ilmenite NaNbO3
functional: r²SCAN
static dielectric constant: 14.1
experiment: NaNbO3 (perovskite, Pbcm): static permittivity = 350

Ag2Se [No. 63]
functional: HSE06
net spin moment: 0.00 μ_B/atom

CdI [No. 164]
functional: optB86b-vdW
mean atomic volume: 37.3 A^3/atom

PtO2 [No. 227]
functional: HSE06
calculated E_gap: 3.51 eV
experiment: PtO2 (P-3m1): band gap = 1.8 eV (nanostructure, quoted from Jin et al.)